| Crystal | Symmetry | Functional | V/N [Å³ per atom] | experimental value |
|---|---|---|---|---|
| LiF | Fm-3m | revPBE | 9 | volume = 8.17 Å³/atom (diffraction) |
| EuIrGe3 | No. 107 | HSEsol | 19 | - |
| CsCl-type TmAu | No. 221 | r²SCAN+D3 | 21 | volume = 21.73 Å³/atom (diffraction) |
| disodium sulfite | No. 147 | revPBE+D3 | 13 | volume = 13.10 Å³/atom (diffraction) |
| iron trigallide | No. 136 | vdW-DF3-opt2 | 16 | volume = 16.12 Å³/atom (diffraction) |
| cadmium tetraphosphide | No. 14 | r²SCAN+D4 | 20 | volume = 20.67 Å³/atom (diffraction) |
| cubic Laves phase HfMo2 | - | r2SCAN meta-GGA | 18 | volume = 18.13 Å³/atom (diffraction) |
| manganese(II) metasilicate clinopyroxene | - | DFT-LDA | 11 | volume = 11.39 Å³/atom (diffraction) |